r2SCAN+rVV10 gives Pm-3m VTc(111) on Fm-3m HfO2(111) a minimum interfacial distance of 1.88 angstrom and a dipole-induced potential shift at the interface of -0.278 eV.

r2SCAN+rVV10 predicts that Pm-3n Nb3Sn(110) on P21/m HfS3(001) (remark: this method failed a lab check: work of separation) has a work per unit area to separate the interface into two free surfaces of 2.69 J/m².

r2SCAN+rVV10 predicts that Fm-3m Ni(100) on Pm-3m PrMg(100) has a work per unit area to separate the interface into two free surfaces of 3.17 J/m², a minimum interfacial distance of 2.60 angstrom and a contact potential of 2.47 eV.

r2SCAN+rVV10 with HSE06 band edges gives R-3m PtTe(0001) on P-4m2 Ga2AsP(100) [zincblende (110)] (remark: this method failed a lab check: a barrier's change between two metals on one substrate) an n-type Schottky barrier of 1.24 eV and a p-type Schottky barrier of 0.516 eV.

r2SCAN+rVV10 predicts that single-layer MoTe<sub>2</sub>/TaSe<sub>2</sub> has a W<sub>ad</sub> (unrelaxed) of 0.342 J/m², an interlayer distance of 3.46 angstrom, a contact work function of 5.62 eV and a ΔE<sub>vac</sub> on adding the sheet of -0.558 eV.

r2SCAN+rVV10 with HSE06 band edges gives rhombohedral MoS<sub>2</sub>(0001) covered by WSe<sub>2</sub>(0001) a valence band offset of the film with respect to the substrate of 0.685 eV and a conduction band offset of the film with respect to the substrate of 0.689 eV. In the lab, the interface of WSe2 with MoS2 shows a valence band offset of 0.83 eV (in size, atomically thin van der Waals heterostructure, micro-beam XPS and STM/STS) and a conduction band offset of 0.76 eV (in size, atomically thin van der Waals heterostructure, micro-beam XPS and STM/STS).

r2SCAN+rVV10 gives SnO(001) on a tetragonal PbTiO<sub>3</sub>(210) substrate a work per unit area to separate the interface into two free surfaces of 0.601 J/m², a minimum interfacial distance of 2.87 angstrom and a dipole-induced potential shift at the interface of -0.174 eV.

r2SCAN+rVV10 gives PbS(100) on a CaCl<sub>2</sub>(010) substrate a work per unit area to separate the interface into two free surfaces of 0.349 J/m², a minimum interfacial distance of 2.81 angstrom and a dipole-induced potential shift at the interface of -1.71 eV.

r2SCAN+rVV10 with HSE06 band edges gives C2/m Y2Si2O7(010) on Pnma GeS(100) a valence band offset of the film with respect to the substrate of -3.14 eV and a conduction band offset of the film with respect to the substrate of 1.78 eV.

r²SCAN predicts that Co<sub>2</sub>Si deposited on SiGe(100) has an interfacial energy of 0.993 J/m².

r2SCAN+rVV10 predicts that α-tantalum hemicarbide has a V/N of 13.7 Å^3/atom. In experiments on Ta2C (P-3m1), the volume is 13.77 Å³/atom (293 K, diffraction).

r2SCAN+rVV10 gives Fm-3m SrO(100) on P3121 Te(10-10) a work per unit area to separate the interface into two free surfaces of 0.443 J/m², a minimum interfacial distance of 2.24 angstrom and a dipole-induced potential shift at the interface of -1.59 eV.

r²SCAN predicts that Ca4OSe3 (space group P21) (no spin) has a calculated density of 3.08 g/cm³ and an E<sub>coh</sub> of 4.68 eV/atom.

r2SCAN+rVV10 with HSE06 band edges predicts that Fm-3m HfO2(110) on Pa-3 MgSe2(110) has a valence band offset of the film with respect to the substrate of -2.41 eV and a conduction band offset of the film with respect to the substrate of 0.353 eV.

r²SCAN gives CuScSeS (space group C2/m) a shear modulus of 34 GPa and a Young's modulus of elasticity of 88 GPa.

r2SCAN+rVV10 predicts that P63/m Si3N4(0001) on R-3m Bi2Te3(0001) has a work per unit area to separate the interface into two free surfaces of 0.864 J/m², a minimum interfacial distance of 2.65 angstrom and a dipole-induced potential shift at the interface of 1.67 eV.

r2SCAN+rVV10 with HSE06 band edges predicts that Sb<sub>2</sub>Se<sub>3</sub>(100) covered by AlInAs<sub>2</sub>(100) [zincblende (110)] has a valence band offset of the film with respect to the substrate of 0.241 eV and a conduction band offset of the film with respect to the substrate of 0.298 eV.

dielectric-dependent PBE0 gives the Be<sub>0.5</sub>Zr<sub>0.5</sub>O<sub>0.91</sub>N<sub>0.39</sub>/4H-SiC insulator-semiconductor interface (remark: a learned potential made the glass) a theoretical band-gap energy of the gate insulator of 4.27 eV.

r2SCAN+rVV10 predicts that Ti<sub>2</sub>GaN(0001) on a Cu(111) substrate has a work per unit area to separate the interface into two free surfaces of 4.38 J/m², a minimum interfacial distance of 2.46 angstrom and a contact potential of -0.0484 eV.

r2SCAN+rVV10 predicts that AgAlS<sub>2</sub>(101) on a monoclinic Ga<sub>2</sub>O<sub>3</sub>(100) substrate has a work per unit area to separate the interface into two free surfaces of 0.764 J/m², a minimum interfacial distance of 1.82 angstrom and a dipole-induced potential shift at the interface of 1.20 eV.

r2SCAN+rVV10 with HSE06 band edges predicts that Pm-3m YPd3(110) on Ia-3 La2O3(110) (remark: this method failed a lab check: a barrier's change between two metals on one substrate) has an n-type Schottky barrier of 1.02 eV and a p-type Schottky barrier of 3.89 eV.

r2SCAN+rVV10 with HSE06 band edges predicts that Pnma GeS(001) on I-42d SiO2(110) has a valence band offset of the film with respect to the substrate of 4.23 eV and a conduction band offset of the film with respect to the substrate of -1.91 eV.

r2SCAN+rVV10 with HSE06 band edges gives Fm-3m Ag(100) on Cc Ga2Se3(010) (remark: this method failed a lab check: a barrier's change between two metals on one substrate) an n-type Schottky barrier of 1.10 eV and a p-type Schottky barrier of 0.956 eV.

r2SCAN+rVV10 predicts that BAs(110) on a trigonal SiO<sub>2</sub>(10-10) substrate, fit 3 has a minimum interfacial distance of 1.41 angstrom.